First-principles data

| Formula | Space group | Case | measured | Theory | Remark | Result |
|---|---|---|---|---|---|---|
| tiemannite (mercury(II) selenide) | - | +4.5% biaxial strain in the (001) plane, other dimensions held | - | MACE-MPA-0 (machine-learned potential) | - | elastic strain energy 32.02 meV/atom; average in-plane stress (tensile positive) 3.417 GPa |
| Nb₂Al₃C₄ | P6₃/mmc, hexagonal | - | - | PBEsol | - | ΔHf -0.31 eV atom⁻¹ |
| Mg₆FeNiO₈ | Fm3̄m, cubic | - | - | PBE | not the ground state | maximum atom-resolved spin moment 3.417 μB |
| ScInN2 | C2/m | +4.5% biaxial strain in the (001) plane, other dimensions held | - | r2SCAN | - | calculated E_gap 1.07 eV |
| GaAl₆NAs₆ | Cm, monoclinic | - | - | PBEsol | - | volume 20.5 Å3/atom |
| Sr₃SO₆ | Cmcm, orthorhombic | at 2 GPa | - | LDA | - | lattice constant a 10.41 Å; unit cell dimension b 10.98 Å; c 5.777 Å; volumetric mass density 3.929 g cm⁻³; average nearest-neighbour interatomic distance 1.862 Å; average distance from the Sr site to its first coordination shell 2.349 Å |
| magnesium diiodide (MgI₂) | - | freestanding sheet | - | PBE | - | ΔHf -1.32 eV atom⁻¹ |
| beta-NaFeO2-type magnesium silicon nitride | - | +1.6% biaxial strain in the (001) plane, other dimensions held | - | PBE | - | average nearest-neighbour interatomic distance 1.851 Å; distance from magnesium to the closest atom in its first coordination shell 2.104 Å; largest Mg–ligand distance in the first coordination shell 2.163 Å |
| Y₂Sc₄InN₇ | R3m, rhombohedral | - | - | PET-OMat-S (machine-learned potential) | - | ΔHf -1.56 eV atom⁻¹ |
| SnWS3Se | P3m1 | +2% biaxial strain in the (0001) plane | - | r2SCAN+D3(BJ) | - | elastic strain energy 11.71 meV/atom; average in-plane stress (tensile positive) 4.489 GPa |
| ordered In₀.₂₅Ga₀.₇₅Se | P3m1, trigonal | +1.5% uniaxial strain along [11-20] | - | PET-OMat-S+D3(BJ) (machine-learned potential) | - | volume 25.8 Å3/atom |
| Ag₆ZnIn | P4/mmm, tetragonal | - | - | PET-OMAD-S (machine-learned potential) | - | ΔHf -0.04 eV atom⁻¹ |
| 15R-carborundum | - | +1% uniaxial strain along [0001] | unstrained SiC (15R, R3m): electron mass 1 m_e | GFN1-xTB (tight binding) | - | average electron effective mass 0.55 m0 |
| Bi₂SbSe₃ | P3̄m1, trigonal | - | - | PET-OMat-S (machine-learned potential) | - | ΔHf -0.13 eV atom⁻¹ |
| Cu3Au-type HfIr₃ | - | - | volume 15.13 Å³/atom (diffraction) | r2SCAN | - | volume 15.3 Å3/atom |
| CaCl2-type calcium dibromide | Pnnm, orthorhombic | - | - | GW (G0W0 from LDA) | - | calculated direct band gap 6.811 eV |